| formula | space group | case | method | remark | volume [Å³/atom] | experimental value |
|---|---|---|---|---|---|---|
| orthorhombic palladium disulfide | - | - | DFT-r2SCAN | - | 20.1 | volume 18.99 Å³/atom (diffraction) |
| YbVO4 | I41/amd | - | rev-vdW-DF2 | - | 13.1 | volume 12.87 Å³/atom (diffraction) |
| Sn2RbBr5 | I4/mcm | - | DFT-HSE06 | - | 34.9 | - |
| K2Ce(PO4)2 | I41/amd | - | DFT-HSE06 | - | 15.9 | volume 15.86 Å³/atom (diffraction) |
| hcp zinc | P63/mmc | - | rev-vdW-DF2 | - | 15.2 | volume 15.21 Å³/atom (diffraction) |
| cubic silicon diphosphide | - | - | LAK | - | 15.8 | volume 15.36 Å³/atom (diffraction) |
| chalcopyrite cadmium silicon arsenide | I-42d | - | MS2 | - | 23.4 | - |
| Gd-211 (Gd211) | - | - | DFT (LDA) | - | 13.3 | volume 14.16 Å³/atom (diffraction) |
| thortveitite-type manganese(II) pyrophosphate | - | - | HSE06+D3 | D3 may have made this false | 11.3 | volume 11.45 Å³/atom (diffraction) |
| Pd | Fm-3m | - | r²SCAN+D3 | - | 14.7 | volume 14.71 Å³/atom (diffraction) |
| SnGeS3 | P21/c | - | HSEsol | - | 25.1 | volume 24.47 Å³/atom (diffraction) |
| TaPbSe2 | P-6m2 | - | PBE0 | - | 24.2 | volume 23.96 Å³/atom (diffraction) |
| trigonal lithium hexafluorozirconate | - | - | HSE06+D3 | - | 10.8 | volume 11.12 Å³/atom (diffraction) |
| Nb3CuO8 | P21/c | - | revTPSS | - | 11.6 | volume 11.67 Å³/atom (diffraction) |
| rock salt tin(II) telluride | - | - | vdW-DF2 | - | 37.1 | volume 31.11 Å³/atom (diffraction) |
| β-potassium chromate(VI) | - | - | B3LYP | - | 17.8 | volume 16.84 Å³/atom (diffraction) |
| iridarsenite (IrAs2) | P21/c | - | r²SCAN+D3 | - | 17.4 | volume 17.34 Å³/atom (diffraction) |
| Ag2GeS3 | Cmc21 | - | HSE06+D3 | - | 21.5 | volume 22.06 Å³/atom (diffraction) |
| Pb2V2O11Se2 | P-1 | - | rVV10 | - | 14.4 | volume 14.04 Å³/atom (293 K, diffraction) |
| LTB | I41cd | - | r²SCAN+rVV10 | - | 8.7 | volume 8.89 Å³/atom (diffraction) |
| trigonal LN | - | - | optB88-vdW | - | 10.7 | volume 10.62 Å³/atom (293 K, diffraction) |
| copper indium telluride | I-42d | - | AM05 | - | 29.9 | volume 29.33 Å³/atom (diffraction) |
| tetragonal thallium monoselenide | - | - | SCAN | - | 28.9 | volume 28.02 Å³/atom (diffraction) |
| wurtzite BeO | P63mc | on the r2SCAN structure | AFQMC | in a supercell of 12 atoms, carried to the infinite crystal by the RPA | 6.9 | volume 6.90 Å³/atom (diffraction) |